DFT results

compound	symmetry	case	method	volume [Å³ per atom]	expt.
NbTaO₅	#11	-2.4% uniaxial strain parallel to [010]	DFT-PBE	14	-
AlB5N3P3	P-6m2	-	rev-vdW-DF2	13	-
Pb₄SSe₃	#166	-	GFN1-xTB (tight binding)	25	-
Sc2CoSiP4	P-6m2	-	PET-OMat-S (machine-learned potential)	20	-
orthorhombic CaCl₂	#58	-	PBEsol+D3(BJ)	26	volume 28.09 Å³/atom (diffraction)
Zr₃HfO₈	#111	-	PET-OMat-S (machine-learned potential)	11	-
TaBaO₃	#221	-	DFT (r2SCAN)	14	-
MnTaB₄	#47	-	PET-OMat-S (machine-learned potential)	9	-
Li4HfCO6	C2	at 16 GPa	DFT (r2SCAN)	9	-
antifluorite Li2S	Fm-3m	+2.4% biaxial strain in the (110) plane	SevenNet-l3i5 (machine-learned potential)	16	unstrained Li2S (Fm-3m): volume 15.62 Å³/atom (diffraction)
Cs2AuMnCl6	P-3m1	-	MACE-MPA-0 (machine-learned potential)	31	-
BaZr3O6	P4/mmm	-	DFT-PBE	14	-
Fe₂Mn	#12	+2.4% uniaxial strain parallel to [001]	MEAM (force field)	12	-
Mo₂TaTi	#44	(100) plane strained biaxially by +1%	SevenNet-0 (machine-learned potential)	17	-
Mo₅Nb₂Ti	#8	(001) plane strained biaxially by -0.8%	DFT (r2SCAN)	16	-
sapphire (Al₂O₃)	-	P = 2 GPa	rigid-ion Morse (force field)	8	Al2O3 (R-3c) at ambient pressure: volume 8.50 Å³/atom (diffraction)
fluorite-type Al₂Pt	#225	-	DFT-PBEsol	17	volume 17.20 Å³/atom (diffraction)
hexagonal delafossite CuYO₂	-	P = 12 GPa	DFT (LDA)	14	-
beta-AlLi	-	-	DFT-PBEsol	16	-
SnGe₂O₆	#21	-	MACE-MPA-0 (machine-learned potential)	19	-
PdNi4	R-3m	spins ferromagnetic	DFT-PBEsol	11	-
FeCl₃	#221	P = 4 GPa	SevenNet-0 (machine-learned potential)	21	FeCl3 (R-3) at ambient pressure: volume 23.12 Å³/atom (diffraction)
ZnHgSSe	#160	(0001) plane strained biaxially by +1%	CHGNet 0.3.0 (machine-learned potential)	25	-
Ti	Fm-3m	-	MEAM (force field)	17	Ti (P63/mmc): volume 17.66 Å³/atom (diffraction)